Q: What does PBEsol give for ordered InSe0.5S0.5 (Pmn2_1) (remark: doubtful)?
A: The c lattice constant is 4.455 Å.

Q: What does r2SCAN give for Hf3Al3C5 (P63/mmc) (-1% biaxial strain in the (10-10) plane)?
A: The c lattice constant is 27.08 Å, the calculated density is 8.769 g/cm³, the average nearest-neighbour interatomic distance is 2.110 Å, the minimum distance from C to its nearest neighbors is 1.908 Å, the maximum first-shell C–neighbour separation r_max is 2.348 Å and the strain perpendicular to the (10-10) plane is 0.480 %.

Q: What does PBE give for HfSiC2 (P63mc) (remark: doubtful)?
A: The c lattice constant is 11.18 Å.

Task: estimate the r2SCAN result for Nb1 O6 Sc1 Sr2 (I4/m) ([100] axis strained uniaxially by -1.5%).
Answer: c lattice constant 8.201 Å, calculated density 5.205 g/cm³, average nearest-neighbour interatomic distance 2.117 Å, minimum distance from Sr to its nearest neighbors 2.598 Å, maximum first-shell Sr–neighbour separation r_max 2.848 Å and average lateral strain 0.366 %

Task: estimate the r2SCAN result for Al1 O3 Ti1 (R3c) (remark: doubtful).
Answer: c lattice constant 13.32 Å

Q: What does PBEsol give for Ce1 Zn5 (P6/mmm) (ε_biax = +2.4% in the (11-20) plane)?
A: The c lattice constant is 4.280 Å, the calculated density is 7.532 g/cm³, the average nearest-neighbour interatomic distance is 2.677 Å, the minimum distance from Ce to its nearest neighbors is 3.030 Å, the maximum first-shell Ce–neighbour separation r_max is 3.418 Å and the strain perpendicular to the (11-20) plane is -2.042 %.
Experiment gives unstrained Ce1 Zn5 (P6/mmm) a = 5.43, c = 4.28 Å (diffraction).

Q: What does PBEsol give for Co6 Ge6 Mg1 (P6/mmm) (ε_biax = +0.5% in the (10-10) plane)?
A: The c lattice constant is 7.662 Å, the calculated density is 8.152 g/cm³, the average nearest-neighbour interatomic distance is 2.425 Å, the minimum distance from Ge to its nearest neighbors is 2.394 Å, the maximum first-shell Ge–neighbour separation r_max is 2.597 Å and the strain perpendicular to the (10-10) plane is -0.316 %.
Experiment gives unstrained Co6 Ge6 Mg1 (P6/mmm) a = 5.071, c = 7.745 Å (diffraction).

Q: What does r2SCAN give for Cd2 S3 Zn1 (I-4m2) ([100] axis strained uniaxially by +2%)?
A: The c lattice constant is 17.10 Å, the calculated density is 4.553 g/cm³, the average nearest-neighbour interatomic distance is 2.453 Å, the minimum distance from Cd to its nearest neighbors is 2.536 Å, the maximum first-shell Cd–neighbour separation r_max is 2.541 Å and the average lateral strain is -0.677 %.